DFT results

- B2 TiPt: r2SCAN+rVV10 volumetric mass density 12.90 g cm⁻³, cohesion energy 6.34 eV/atom, DOS(E_F) 1.22 per eV per atom
- Cs2Nb2O5S (space group P-1, #2), (010) surface: r2SCAN+rVV10 γ_surf 0.3 J/m²
- K3BiO4 (space group P2/c, #13): HSE calculated VBM–CBM gap 2.6 eV
- Ba3Ca2LaSi3 (space group Pmmn): GGA-PBE energy above the lowest-energy combination of other phases 49 meV per atom, DOS(E_F) 0.63 per eV per atom
- Ac2O2Te (space group I4/mmm, #139): r2SCAN+rVV10 net magnetic moment μ 0.0 μ_B/atom
- Cs2SrTa2O7 (space group I4/mmm, #139): r²SCAN net magnetic moment μ 0.0 μ_B/atom
- ScCuGe (space group P-62m), (11-21) surface: r²SCAN r²SCAN adsorption energy E_ads of molecularly adsorbed CH4 -0.34 eV
- BiB3O6 (BIBO) (space group R-3, #148): an optimally tuned hybrid with spin-orbit coupling calculated VBM–CBM gap 6.3 eV [experiment: BiB3O6 (C2): band gap = 4.55 eV (single crystal)]